Task: estimate the WC result for CuAgO (space group Cmme, No. 67).
Answer: theoretical bandgap energy 0.20 eV

Task: estimate the HSE06@PBE result for the (100) surface of GaAl2N3 (space group Cmc21) (4.7 Å film).
Answer: theoretical bandgap energy 3.04 eV
In the lab, GaAl2N3 (alloy, P63mc) shows a band gap of 4.87 eV (film, optical transmittance and reflectance).

Q: What does GGA-PBEsol give for Sc3Ta3Al2N2 (space group Amm2)?
A: The theoretical bandgap energy is 0.00 eV.

Q: What does HSE give for CsCrCl3 (space group C2/m) (remark: not the ground state)?
A: The theoretical bandgap energy is 2.81 eV.

Task: estimate the HSE06@PBE result for hexagonal lanthanum chloride (space group P6₃/m, No. 176).
Answer: theoretical bandgap energy 6.60 eV
In experiments on it, the optical gap is 6.53 eV (10 K, luminescence excitation spectrum).

Task: estimate the HSE03 result for Al₃PAs₂(112̄0) surface (space group P3m1, No. 156) (5.9 Å film).
Answer: theoretical bandgap energy 0.74 eV

Q: What does GGA-PBE give for MnP-type platinum monogermanide(010) surface (7.4 Å film)?
A: The theoretical bandgap energy is 0.00 eV.
As measured, bulk PtGe (B31, Pnma) has a band gap of 0 eV (a metal, no gap).

Q: What does GGA-PBE give for chalcopyrite copper gallium diselenide(110) surface (space group I4̄2d, No. 122) (7.9 Å film)?
A: The theoretical bandgap energy is 1.12 eV.
As measured, bulk CuGaSe2 (chalcopyrite, I-42d) has a band gap of 1.7 eV.